Simulation summary

With an estimate of Ce³⁺'s light (r²SCAN+U ΔSCF and a learned potential's force constants), we obtain for Ca4MgAl2Si3O14 [P1] an estimated Stokes shift of the Ce³⁺ emission of 0.29 eV and an estimated FWHM of each of the two Ce³⁺ emission bands at 300 K of 226 meV.